Calculated properties

When cubic MoTiZn4 [F-43m] is calculated with SevenNet-0 (machine-learned potential), the formation energy is -0.13 eV per atom.
When TiFe4Pd [F-43m] is calculated with GGA-PBEsol (remark: doubtful), the elastic constant C44 is 125.2 GPa, the largest spin moment on one atom is 1.808 μB, the Poisson's ratio (Hill average) is 0.257, the longitudinal speed of sound in a polycrystal is 6.061 km/s, the transverse speed of sound in a polycrystal is 3.466 km/s and the elastic Debye temperature is 499.1 K.
When rhombohedral CaSeTeY [R3m] is calculated with r2SCAN meta-GGA, the formation energy is -1.92 eV per atom.
We ran SevenNet-l3i5+D3(BJ) (machine-learned potential) on rhombohedral AlBrFI [R3m] (at the lattice parameters of ScFBrI) (remark: without LO-TO splitting) and found that its highest zone-center phonon frequency is 351 cm⁻¹.
When cubic boron nitride [F-43m] is calculated with HSE06 hybrid DFT, the volume is 5.8 Å³ per atom. In the lab, it shows a volume of 5.91 Å³/atom (diffraction).
We ran GGA-PBEsol on orthorhombic ordered Sc0.5In0.5N [Pmmn] and found that its volume is 11.9 Å³ per atom.
When tetragonal Al3Co4Si [P4/mmm] is calculated with MACE-MPA-0 (machine-learned potential) (remark: without LO-TO splitting), the highest zone-center phonon frequency is 396 cm⁻¹.
When tetragonal F5PdRb2 [P4/mmm] is calculated with BLYP, the density of states within about 0.2 eV of the Fermi level is 0.068 states/eV per atom.
When tetragonal Ag2AlBS4 [I-4] is calculated with MACE-MPA-0 (machine-learned potential), the formation energy is -0.49 eV per atom.
We ran r2SCAN+D3(BJ) on AsP [P-3m1] (at 2 GPa) and found that its lowest optical phonon at the zone centre (negative if imaginary) is 53.14 cm⁻¹.
We ran r2SCAN meta-GGA on Cd2HgZnTe4 [Pm] and found that its mean distance from Cd to its 4 nearest neighbours is 2.835 Å and its mean distance from Hg to its 4 nearest neighbours is 2.827 Å.
When rhombohedral NaSbTe2Zr2 [R-3m] is calculated with GGA-PBEsol, the density of states within about 0.2 eV of the Fermi level is 0.361 states/eV per atom, the shear modulus (Hill average) is 24.14 GPa, the Young's modulus (Hill average) is 62.37 GPa, the elastic constant C11 is 82.88 GPa, the elastic constant C12 is 36.82 GPa and the elastic constant C13 is 35.72 GPa.
We ran PET-OMAD-S (machine-learned potential) on tetragonal PdRh2Zn3 [P4/mmm] and found that its lowest optical phonon at the zone centre (negative if imaginary) is 105.2 cm⁻¹.
When tetragonal C4GeSi4Sn [I-4] (-0.75% [001] uniaxial strain) is calculated with PET-OMat-S+D3(BJ) (machine-learned potential), the volume is 13.0 Å³ per atom.
We ran DFT-LDA on Cs2HgSnTe4 [I-42m] (remark: without LO-TO splitting) and found that its highest zone-center phonon frequency is 187 cm⁻¹.
We ran HSE06 hybrid DFT on cubic InPd3 [Pm-3m] (remark: without LO-TO splitting) and found that its highest zone-center phonon frequency is 193 cm⁻¹.